Simulation summary

At the CAM-B3LYP level, Y2H2BrI3 in P3m1 (P3m1 ordering, 20% unlike pairs) shows a theoretical electronic band gap of 6.9 eV.
According to PBEsol+D3(BJ), Zn4Se2STe in I-42m (remark: doubtful: it includes the strain energy of another functional's geometry) has a ΔE_f of -0.6 eV atom⁻¹.
At the PBEsol level, RbAuF6 in R-3 (biaxial ε_∥ = -0.5%, (0001) plane) shows a cell volume per atom of 16 Å3/atom.
According to PET-OMat-S (machine-learned potential), HgZnSeTe in R3m has a C44 of 15.86 GPa, a Poisson's ratio (Voigt–Reuss–Hill average) of 0.312, a longitudinal wave speed c_L in a polycrystal of 3.154 km s⁻¹, a S-wave velocity of the polycrystalline material of 1.649 km s⁻¹ and a θ_D from elastic constants of 176.6 K.
According to HSE06, hexagonal tungsten(VI) oxide in P6/mmm has a theoretical E_g^dir of 2.505 eV. As measured, WO3 (P21/c) has a smallest direct gap of 3.5 eV (direct optical gap, photoelectrochemical).
At the LDA level, CrWN2 in Cm (biaxial ε_∥ = -0.75%, (001) plane) shows a net magnetization of 0.0 μB per atom.
According to PBEsol, Fe4PtPd2Ni3 in P4mm has a bulk modulus K of 214 GPa.
According to PBEsol, Heusler Co2MnGa in Fm-3m has a ΔE relative to P4/mmm (form 1) of -67.28 meV per atom, a Poisson's ratio (Voigt–Reuss–Hill average) of 0.309, a longitudinal wave speed c_L in a polycrystal of 6.204 km s⁻¹, a S-wave velocity of the polycrystalline material of 3.264 km s⁻¹ and a θ_D from elastic constants of 486.1 K. Measurements on it find a Debye temperature of 360 K (L21 full Heusler, single crystal, calorimetric, specific heat).
According to PBEsol, Ba4Ca2SnGeTe8 in C2/m has a cell volume per atom of 36 Å3/atom.
At the r2SCAN level, Al4BPAs4 in Imm2 shows a theoretical electronic band gap of 0.9 eV.
According to rev-vdW-DF2, Ge2S3H2 in R-3 (-1.5% biaxial strain in the (0001) plane) has an energy difference ΔE with respect to the unstrained lattice of 0.711 meV per atom and a mean biaxial stress (tension positive) of -0.284 GPa.
At the MACE-MPA-0 (machine-learned potential) level, NaHgSe in C2/m (under uniaxial strain of +1% in the [001] direction) shows a cell volume per atom of 32 Å3/atom.
At the r²SCAN+rVV10 level, C10H7N3 in P-1 shows a ΔE_f of 0.0 eV atom⁻¹.
At the rev-vdW-DF2 level, MoPb2S4Se2 in P-3m1 (remark: doubtful: it relaxed to a cell whose proportions differ from the given one's by over 8%) shows a cell volume per atom of 23 Å3/atom.
At the r2SCAN level, NiTl2F6 in P-3m1 shows a ΔE_f of -1.9 eV atom⁻¹.
According to r2SCAN, KTP-type RbTiPO5 (under 10 GPa) (remark: without LO-TO splitting) has a highest optical phonon frequency at Γ of 1175 cm-1.
According to HSE06, Pb3Sn3S4Se2 in P3m1 (remark: doubtful: the cells may differ in a second way, such as a distortion that only some of them made, so their differences needn't come from the stated change) has a cell volume per atom of 27 Å3/atom.
According to PBEsol, AgIn8Bi2 in C2/m (biaxial ε_∥ = -2.4%, (100) plane) has a unit-cell parameter a of 17.18 Å, a lattice parameter b of 4.958 Å, a c-axis lattice parameter of 6.770 Å, a calculated density of 8.430 g/cm^3, an avg. NN distance r_NN of 3.042 Å and a shortest Bi nearest-neighbour distance of 3.180 Å.
At the LDA level, UFeSn in P-62m (remark: doubtful) shows a net magnetization of 0.4 μB per atom.
According to HSEsol, Ni8Si in I4/mmm has a net magnetization of 0.6 μB per atom.
According to PBEsol, Mn4CoIr7 in C2 (remark: not the ground state; doubtful) has a net magnetization of 0.3 μB per atom.
According to PBEsol, Cu2CdSiS2Se2 in Fmm2 has an electron effective mass m* of 0.13 mₑ.
At the PET-OMat-S+D3(BJ) (machine-learned potential) level, Bi3AsS2Te4 in R3m shows a lowest ω_opt(Γ) (< 0 if imaginary) of -54.92 cm-1.
According to r2SCAN, ZrPt2Sn in P42/mmc has a density of states within about 0.4 eV of the Fermi energy of 0.548 states/eV per atom.
At the SG4 level, MgHg4Se2Te3 in I-4m2 shows a lowest ω_opt(Γ) (< 0 if imaginary) of 17.55 cm-1.
According to HSE06, MgLuNi2P2 in P-3m1 has a cell volume per atom of 15 Å3/atom.
According to revTPSS, an isolated sheet of Ge2Bi2S5 has an ionization potential of 5.9 eV.
According to HSE06, Mg4NiPtS8 in C2/m (under uniaxial strain of +1.6% in the [100] direction) has a theoretical electronic band gap of 0.0 eV.
At the LAK level, bismuth selenoiodide (BiSeI) in P21/m shows a theoretical E_g^dir of 2.004 eV. Experiment gives BiSeI (Pnma) a smallest direct gap of 1.39 eV (film, room-temperature photoluminescence peak).
At the EAM (force field) level, Ta3W13 in Amm2 (under uniaxial strain of -1% in the [010] direction) shows a cell volume per atom of 16 Å3/atom.
According to LAK, WCrO6 in P4/nmm (remark: doubtful: it includes the strain energy of another functional's geometry) has a ΔE_f of -1.8 eV atom⁻¹.
According to SevenNet-0 (machine-learned potential), Mo3Pd in Pm-3n (on the lattice of Nb3Pd) has a G_H of 22.91 GPa, an aggregate Young's modulus Y (VRH) of 65.40 GPa, a C11 of 255.0 GPa, a C12 of 97.10 GPa, a C44 of 6.53 GPa and a Poisson's ratio (Voigt–Reuss–Hill average) of 0.427.